DFT results

HSE12 gives the (11-20) surface of In2CoNiSb2 (R3m) (8.7 Å film) an average DOS within approximately ±0.2 eV of the Fermi level of 0.352 states/eV per atom. PET-OMat-S (machine-learned potential) gives orthorhombic Cs2CuNbS4 (Fddd) a mean atomic volume of 32.3 Å³/atom. DFT-LDA predicts that the (11-20) surface of hexagonal BrCaHS (P6_3mc) (8.7 Å film) has an IP of 6.61 eV. HSE06+D3 gives S substituting for Se (site 1 of 2) in BPSe4 (P222) (1 in 32) a lattice parameter along the a axis of 5.631 angstrom, a cell parameter along the b axis of 5.653 angstrom, a c of 9.662 angstrom, an average of the 2 shortest interatomic distances from the doping site of 1.978 angstrom and a ΔV_atom/V_atom of -0.442 %. PET-OMat-S (machine-learned potential) gives neutral interstitial Te in monoclinic Se7TaTeZr3 (Cm) (36-atom cell, from the pure elements) (remark: doubtful: it includes the strain energy of another functional's geometry) a formation energy E_f of 2.81 eV. DFT (PBEsol) predicts that the (100) surface of TiMn2Ga5 (I4/mmm) (5.7 Å film) has a ⟨d_NN⟩ of 2.573 angstrom, a slab thickness between the outermost nuclei of 4.143 angstrom and a shortest interatomic distance d_min of 2.489 angstrom. r2SCAN+D4 gives Zn at the Ga position in trigonal As2BGa (P3m1) (1 in 9) (remark: doubtful: it includes the strain energy of another functional's geometry) a ΔE_sub of 0.10 eV. MACE-MPA-0+D3(BJ) (machine-learned potential) predicts that a neutral Ba-site vacancy (11-fold site) in monoclinic Ba2Se4Ti (P2_1/m) (28-atom cell, from the pure elements) has a formation energy E_f of 5.95 eV. r2SCAN+SOC gives tetragonal C5TaTi4 (I4/m) an average DOS within approximately ±0.4 eV of the Fermi level of 0.200 states/eV per atom. MACE-MPA-0+D3(BJ) (machine-learned potential) gives a neutral Se-on-S antisite in Zn4SSeTe2 (Pmm2) (32-atom cell, from the pure elements) a formation energy E_f of 0.23 eV. PET-OMAD-S (machine-learned potential) predicts that a neutral Si-site vacancy (site 10 of 13) in monoclinic CGe2Si13 (Cm) (32-atom cell, from the pure elements) (remark: doubtful: a label or description may not fit the structure that was computed) has a formation energy E_f of 2.28 eV. r2SCAN+D3(BJ) predicts that the (100) surface of YRh2Zn2 (P4/mbm) (18.0 Å film) has an average DOS within approximately ±0.2 eV of the Fermi level of 0.362 states/eV per atom. DFT-LDA predicts that MnP-type nickel monosilicide (remark: doubtful: it includes the strain energy of another functional's geometry) has a ΔH_f of -0.59 eV per atom. Experimentally, it has a formation enthalpy of -86.3 kJ/mol, or -0.447 eV/atom. PBEsol+D3(BJ) gives monoclinic Ca6GaMg (C2/m) an average DOS within approximately ±0.4 eV of the Fermi level of 0.888 states/eV per atom. r2SCAN meta-GGA predicts that Sn at the Zn position in orthorhombic Mg4NiZn (Fmmm) (1 in 4) has a ΔE_sub of -0.16 eV. r2SCAN+SOC gives tetragonal MoNiTi2 (P4/mmm) an average DOS within approximately ±0.4 eV of the Fermi level of 0.870 states/eV per atom.